Simulation summary

- ScTaC2 (space group P63/mmc): PET-OMat-S (machine-learned potential) average volume per atom 11.8 Å³/atom
- monoclinic zirconia (space group P21/c), +1% (001) biaxial strain: PET-OMat-S (machine-learned potential) average volume per atom 12.2 Å³/atom [experimental value: unstrained ZrO2 (P21/c): volume = 11.74 Å³/atom (diffraction)]
- HfTaSiO6 (space group Imm2): DFT (PBEsol) average volume per atom 9.6 Å³/atom
- Al3GaN4 (space group P3m1), [1-100]–[0001] shear strain: +4.5%: HSE06@PBE calculated electronic band gap 4.41 eV [experimental value: Al0.75Ga0.25N (alloy, wurtzite, P63mc): band gap = 5.25 eV (film, 300 K, deep-UV photoluminescence)]
- Pd5CdAs (space group P4/mmm): DFT (r2SCAN) electronic density of states near the Fermi level (within about 0.2 eV) 0.319 states/eV per atom
- CrFeCo2P2 (space group P-62m): PET-OMat-S (machine-learned potential) lowest zone-center optical phonon frequency (negative if imaginary) 128.0 cm-1
- WS2 (tungsten disulfide) (space group P63/mmc), +2.4% biaxial strain parallel to (0001), zero out-of-plane strain: r2SCAN+D3(BJ)-ATM (remark: without LO-TO splitting) highest optical phonon frequency at Γ 429 cm-1 [experimental value: unstrained WS2 (P63/mmc): highest zone-centre phonon = 438.3 cm⁻¹ (powder, 300 K, infrared reflectance)]
- OsIrGe (space group P4/nmm): DFT (PBEsol) electronic density of states near the Fermi level (within about 0.2 eV) 1.052 states/eV per atom